formula & symmetry & system & theory & result & lab value \\
\hline
YRu4B4 & P42/n & - & PBE & total magnetic moment per atom 0.00 μ_B/atom & - \\
Sr$_2$SbI & #227 & - & r²SCAN+rVV10 & formation energy per atom -1.57 eV/atom & - \\
orthorhombic sodium fluoroborate & - & - & r²SCAN0 & atomic volume 11.5 Å^3/atom & volume = 12.11 Å³/atom (diffraction) \\
Mg2HfO4 & Fd-3m & - & r²SCAN+U & total magnetic moment per atom 0.00 μ_B/atom & - \\
Cr3Rh3SiP2 & P-62m & - & PBE & D$_{calc}$ 7.57 g/cm^3; decomposition energy (negative if stable) 52 meV atom⁻¹; cohesive energy E$_c$ 5.11 eV/atom; DOS at the Fermi level 0.72 per eV per atom & - \\
CdSr$_2$O$_3$ & #62 & - & r2SCAN & formation energy per atom -2.28 eV/atom & - \\
HgTl$_2$GeS$_4$ & #121 & - & HSE06+D3 & total magnetic moment per atom 0.00 μ_B/atom & - \\
SnMgYb & #186 & - & r2SCAN & D$_{calc}$ 6.88 g/cm^3; decomposition energy (negative if stable) 40 meV atom⁻¹; cohesive energy E$_c$ 2.93 eV/atom; DOS at the Fermi level 0.57 per eV per atom & - \\
VLi$_2$Te$_2$O$_9$ & #2 & - & r²SCAN+U & max. atomic moment 0.78 μB; saturation magnetization 0.00 T; energy gain of the FM state over the most stable alternative spin configuration -1 meV per magnetic atom & - \\
NiPtO$_4$H$_2$ & #43 & - & r²SCAN+U & atomic volume 8.3 Å^3/atom & - \\
Ca3NiO4 & Pm-3m & - & PBE & atomic volume 12.9 Å^3/atom & - \\
IrScLaO$_6$ & #12 & - & r2SCAN & theoretical minimum vertical gap between the valence and conduction bands 0.75 eV & - \\
lutetium tantalate & #4 & - & r2SCAN & electron effective mass in the lightest direction 1.07 m₀; m*$_e$ along the heaviest axis 3.57 m₀; conduction-band density of states effective mass 3.31 m₀; splitting between the lowest and next conduction bands at the conduction band minimum 0.00 eV; minimum energy separation to the next conduction band for states near the CBM 0.00 eV; smallest principal effective mass of holes 1.64 m₀ & - \\
Mn$_2$NiF$_6$ & #162 & - & PBE & formation energy per atom -2.08 eV/atom & - \\
Mg$_2$TlBr$_6$ & #2 & - & r²SCAN+rVV10 & D$_{calc}$ 4.67 g/cm^3; cohesive energy E$_c$ 2.97 eV/atom & - \\
Na$_6$C$_4$N$_4$ & #12 & - & r2SCAN & atomic volume 13.4 Å^3/atom & - \\
ZrTh$_2$O$_6$ & #8 & - & HSE06 & formation energy per atom -3.81 eV/atom & - \\
MnHg$_2$Te$_3$ & #156 & - & r²SCAN+rVV10 & max. atomic moment 4.36 μB; saturation magnetization 0.00 T; energy gain of the FM state over the most stable alternative spin configuration -41 meV per magnetic atom & - \\
K2TiF6 & Fm-3m & - & HSE06 & theoretical band-gap energy 7.40 eV & - \\
BeYbSi & #194 & - & PBE & total magnetic moment per atom 0.00 μ_B/atom & - \\
NiMnUO6 & P312 & - & r²SCAN+U & total magnetic moment per atom 0.56 μ_B/atom & - \\
Li$_4$H$_2$B$_4$O$_9$ & #5 & gap: G0W0 & the Bethe-Salpeter equation (on r²SCAN's bands, from G0W0's gap) & theoretical first bright exciton energy (based on the G0W0 gap) 9.37 eV & - \\
Be$_2$Pt$_3$La & #191 & - & r2SCAN & formation energy per atom -1.02 eV/atom & - \\
U$_4$O$_{11}$ & #12 & - & r²SCAN+U & total magnetic moment per atom 0.00 μ_B/atom & - \\
ZrHfI$_4$ & #10 & - & PBE & formation energy per atom -0.66 eV/atom & - \\
Pd$_4$NaP$_2$ & #129 & - & r²SCAN+rVV10 & total magnetic moment per atom 0.00 μ_B/atom & - \\
GaPtPa & #216 & - & r2SCAN & total magnetic moment per atom 0.00 μ_B/atom & - \\
K2HgO2 & I4/mmm & - & PBE & atomic volume 22.5 Å^3/atom & volume = 21.42 Å³/atom (diffraction) \\
MnBeSiO$_4$ & #24 & - & r²SCAN+U & formation energy per atom -2.72 eV/atom & - \\
sodium tetrachlorozincate & #122 & - & r²SCAN+rVV10 & atomic volume 24.8 Å^3/atom & - \\
TcCoLa$_2$O$_6$ & #14 & - & r²SCAN+U & max. atomic moment 2.59 μB; saturation magnetization 0.00 T; energy gain of the FM state over the most stable alternative spin configuration -25 meV per magnetic atom & - \\
RbLiHfTe3 & P21/m & - & r²SCAN+rVV10 & atomic volume 32.0 Å^3/atom & - \\